Q: What does DFT-PBE give for MnBO4 (No. 82)?
A: The volume is 12.6 Å³/atom.

Q: What does r²SCAN+rVV10 give for MnCu (No. 129)?
A: The volume is 12.7 Å³/atom.

Task: estimate the DFT-r2SCAN result for Nb2VC2 (P3m1).
Answer: volume 12.2 Å³/atom

Task: estimate the r²SCAN+U result for SrMn3O4 (No. 47).
Answer: volume 12.5 Å³/atom

Task: estimate the DFT-r2SCAN result for KZnBi (No. 194).
Answer: volume 33.6 Å³/atom

Task: estimate the DFT-r2SCAN result for FeCoTlAs2 (P4/nmm).
Answer: volume 20.2 Å³/atom

Q: What does r²SCAN+U give for LiCr2F6 (No. 150)?
A: The volume is 11.4 Å³/atom.

Q: What does DFT-PBE give for C15 ZrCo2?
A: The volume is 13.7 Å³/atom.
In experiments on it, the volume is 13.89 Å³/atom (diffraction).

Q: What does r²SCAN+U give for Na5Fe3O8 (No. 12)?
A: The volume is 10.6 Å³/atom.

Task: estimate the DFT-r2SCAN result for A-site-ordered perovskite CaPd3V4O12.
Answer: volume 10.1 Å³/atom
In experiments on CaPd3V4O12 (Im-3), the volume is 10.14 Å³/atom (300 K, diffraction).

Q: What does r²SCANh give for NaAlSe2 (No. 140)?
A: The volume is 23.1 Å³/atom.
Experiment gives NaAlSe2 (C2/c) a volume of 24.88 Å³/atom (diffraction).

Q: What does r²SCAN+U give for Cs3FeO4 (Pnma)?
A: The volume is 22.6 Å³/atom.

Task: estimate the DFT-PBE result for YBiSe3 (No. 11).
Answer: volume 31.3 Å³/atom

Task: estimate the DFT-r2SCAN result for W4CrGaB2 (No. 140) (treated as non-magnetic).
Answer: volume 12.3 Å³/atom

Q: What does r²SCAN+rVV10 give for Rb2OsO4 (No. 139)?
A: The volume is 15.2 Å³/atom.

Q: What does DFT-r2SCAN give for CaNiRh2B2 (Cmmm)?
A: The volume is 12.3 Å³/atom.

Q: What does r²SCANh give for Cs2BiO2I (C2/m)?
A: The volume is 34.3 Å³/atom.

Q: What does DFT-r2SCAN give for LiNbN2 (No. 166)?
A: The volume is 10.4 Å³/atom.

Task: estimate the r²SCAN+D3 result for Ti2RhH2 (No. 139).
Answer: volume 10.0 Å³/atom

Task: estimate the r²SCAN+U result for KAgNi2F6 (No. 31).
Answer: volume 12.6 Å³/atom

Q: What does DFT-r2SCAN give for Ho2NiPt7 (Pm)?
A: The volume is 16.7 Å³/atom.

Q: What does optB86b-vdW give for Pd3S4Br2 (No. 12)?
A: The volume is 21.2 Å³/atom.

Q: What does r²SCAN+rVV10 give for CsRbBr2 (R-3m)?
A: The volume is 43.5 Å³/atom.

Q: What does DFT-r2SCAN give for AcOF (actinium oxyfluoride) (No. 129)?
A: The volume is 17.9 Å³/atom.

Task: estimate the DFT-r2SCAN result for Ra3In2O5Cl2 (No. 139).
Answer: volume 19.9 Å³/atom

Task: estimate the DFT-r2SCAN result for Li14N5 (R-3m).
Answer: volume 8.6 Å³/atom

Task: estimate the DFT-r2SCAN result for Zr2FeAl3 (No. 53).
Answer: volume 16.9 Å³/atom

Q: What does r²SCAN+rVV10 give for CrOF (No. 92)?
A: The volume is 10.3 Å³/atom.

Task: estimate the DFT-r2SCAN result for TiAg (P4/mmm).
Answer: volume 17.2 Å³/atom

Q: What does r²SCAN+U give for Tl3CoF6 (No. 12)?
A: The volume is 18.0 Å³/atom.

Q: What does r²SCAN+U give for LiMnPO4 (LMP) (No. 9)?
A: The volume is 12.6 Å³/atom.
As measured, LiMnPO4 (Pnma) has a volume of 10.81 Å³/atom (diffraction).

Q: What does DFT-r2SCAN give for Mn3P4 (No. 12)?
A: The volume is 13.6 Å³/atom.